RuCoSi [F-43m]; PBEsol; crystallographic density Dx 7.779 g/cm³; average nearest-neighbor distance 2.354 angstrom; lattice parameter along the a axis 5.436 angstrom; mean distance d_avg of the 4 nearest atoms from the Ru site 2.354 angstrom
NaNSiO [R3m]; revPBE; formation energy from the elements -0.5 eV/atom
3C-silicon carbide, uniaxial [110] strain of -1.2%; PBEsol; cell volume per atom 10 A^3/atom; vs experiment: unstrained SiC (F-43m): volume 10.35 Å³/atom (diffraction)
AlBP2 [P3m1]; PBEsol; Hill shear modulus 72.02 GPa; modulus of elasticity (Hill average) 176.9 GPa; C11 201.5 GPa; C12 48.98 GPa; C13 46.50 GPa
zincblende cadmium(II) sulfide; HSE06@PBE; calculated bandgap 2.0 eV; vs experiment: band gap 2.42 eV (sphalerite, 298 K)
hexagonal TaSbS2 [P-6m2, No. 187]; PBEsol; calculated bandgap 0.0 eV
GaSb (gallium antimonide), +0.75% (110) biaxial strain; PBEsol; crystallographic density Dx 5.521 g/cm³; average nearest-neighbor distance 2.651 angstrom; shortest Sb nearest-neighbour distance 2.651 angstrom; maximum first-shell Sb–neighbour separation r_max 2.658 angstrom; out-of-plane strain normal to (110) -0.444 %; vs experiment: unstrained GaSb (sphalerite, F-43m): density 5.619 g/cm³
cubic Na4Br3F [Pm-3m, No. 221]; PBE; K0 22 GPa
SiSn [P-6m2], +1.5% biaxial strain in the (0001) plane; PBEsol; K0 55 GPa
tetragonal ordered Ga0.5Al0.5Sb [I-42d, No. 122]; LDA; electron effective mass m* 0.04 m_e
rhombohedral ordered Al0.5Ga0.5N [R-3m, No. 166], lattice parameters set to ScGaN2 values; WC; electron effective mass m* 0.27 m_e
CuAu-ordered GaP0.5As0.5, -1% (001) biaxial strain; PBEsol; cell volume per atom 21 A^3/atom